Calculated properties

[r2SCAN+U] BeFe2O4 (space group C2): largest atomic moment = 3.92 μB, magnetisation = 0.00 T, lead of parallel spins over the best other order = -58 meV per magnetic atom
[r²SCAN] CrCsCuSe3 (space group Cmcm) (remark: the magnetic order is undecided): largest atomic moment = 2.93 μB, magnetisation = 0.18 T, size of the spin polarisation at Fermi level = 66 %, lead of parallel spins over the best other order = 2 meV per magnetic atom
[r²SCAN] BaRuRhSb2 (space group P4/nmm): largest atomic moment = 0.31 μB, magnetisation = 0.03 T, size of the spin polarisation at Fermi level = 10 %, lead of parallel spins over the best other order = 1 meV per magnetic atom
[r²SCAN] Fe3Mn4Rh2 (space group P-3m1): largest atomic moment = 3.66 μB, magnetisation = 0.28 T, size of the spin polarisation at Fermi level = 18 %, lead of parallel spins over the best other order = -159 meV per magnetic atom
[GGA-PBE] Li2Mn3F12 (space group C2): largest atomic moment = 3.78 μB, magnetisation = 0.66 T, lead of parallel spins over the best other order = 9 meV per magnetic atom
[r2SCAN+U+rVV10] Br2CrI2V (space group C2/c) (remark: the magnetic order is undecided): largest atomic moment = 3.61 μB, magnetisation = 0.00 T, lead of parallel spins over the best other order = 0.0 meV per magnetic atom
[r2SCAN+rVV10] christelite (Cu2Zn3(SO4)2(OH)6·4H2O): largest atomic moment = 0.71 μB, magnetisation = 0.00 T, lead of parallel spins over the best other order = -1 meV per magnetic atom
[r²SCAN] GaPtZr (space group F-43m): largest atomic moment = 0.30 μB, magnetisation = 0.19 T, size of the spin polarisation at Fermi level = 89 %, lead of parallel spins over the best other order = 25.4 meV per magnetic atom
[r²SCAN] BiFeO5Si (space group C2/c): largest atomic moment = 3.76 μB, magnetisation = 0.00 T, lead of parallel spins over the best other order = -159 meV per magnetic atom
[r2SCAN+rVV10] NaCu4O(PO4)2Cl (space group P21/c): largest atomic moment = 0.69 μB, magnetisation = 0.00 T, lead of parallel spins over the best other order = -9 meV per magnetic atom
[r2SCAN+rVV10] AsMnRb (space group P4/nmm): largest atomic moment = 4.09 μB, magnetisation = 0.00 T, lead of parallel spins over the best other order = -354.1 meV per magnetic atom [observed: ordered moment 4.05 μB (for Mn, at 10.6 K, by neutron diffraction)]
[r²SCAN] CFe3Nb3 (space group Fd-3m): largest atomic moment = 2.67 μB, magnetisation = 0.75 T, size of the spin polarisation at Fermi level = 41 %, lead of parallel spins over the best other order = 161 meV per magnetic atom
[GGA-PBEsol] CuGa4MgS8 (space group P1) (remark: the magnetic order is undecided): largest atomic moment = 0.22 μB, magnetisation = 0.00 T, size of the spin polarisation at Fermi level = 0.0 %, lead of parallel spins over the best other order = -3 meV per magnetic atom
[r2SCAN+U] Co2O5Sr2 (space group Amm2): largest atomic moment = 2.82 μB, magnetisation = 0.00 T, lead of parallel spins over the best other order = -107 meV per magnetic atom [observed: SrCoO2.5 (Ima2): ordered moment 3.12 μB (for Co, give or take 0.13, the larger of two, on the octahedral site, at 10 K, by neutron diffraction, on a powder)]
[r²SCAN] Ti6Sb2N (space group P-3m1) (remark: the magnetic order is undecided): largest atomic moment = 0.03 μB, magnetisation = 0.03 T, size of the spin polarisation at Fermi level = 6 %, lead of parallel spins over the best other order = 0.1 meV per magnetic atom
[r2SCAN+U] B2CoO4 (space group C2/c): largest atomic moment = 2.62 μB, magnetisation = 0.00 T, lead of parallel spins over the best other order = -6 meV per magnetic atom
[r²SCAN] Gd6O12W (space group R-3): largest atomic moment = 6.83 μB, magnetisation = 0.00 T, lead of parallel spins over the best other order = -5 meV per magnetic atom
[r²SCAN] Fe2La2O3Te2 (space group I4/mmm): largest atomic moment = 3.20 μB, magnetisation = 0.00 T, lead of parallel spins over the best other order = -24.9 meV per magnetic atom
[r2SCAN+U+rVV10] CoWI5 (space group Cmme): largest atomic moment = 2.56 μB, magnetisation = 0.00 T
[r²SCAN] Ir2NpSi2 (space group P4/nmm): largest atomic moment = 3.58 μB, magnetisation = 0.00 T, size of the spin polarisation at Fermi level = 0.0 %, lead of parallel spins over the best other order = -19.5 meV per magnetic atom
[HSE] Ca4IrO6 (space group R-3c): largest atomic moment = 0.50 μB, magnetisation = 0.08 T, lead of parallel spins over the best other order = 0.0 meV per magnetic atom [observed: ordered moment 0.42 μB (for Ir, taking the moments' arrangement from a calculation, at 4 K, by neutron diffraction, on a powder)]
[GGA-PBE] ClFeO (space group Pmmn): largest atomic moment = 3.42 μB, magnetisation = 0.00 T, lead of parallel spins over the best other order = -319 meV per magnetic atom
[r²SCAN] FeMoO7Sr3 (space group I4mm): largest atomic moment = 3.71 μB, magnetisation = 0.03 T, size of the spin polarisation at Fermi level = 85 %, lead of parallel spins over the best other order = -180 meV per magnetic atom
[r2SCAN+U+rVV10] Cl5FeRb2 (space group Cm): largest atomic moment = 3.96 μB, magnetisation = 0.00 T, lead of parallel spins over the best other order = -35.2 meV per magnetic atom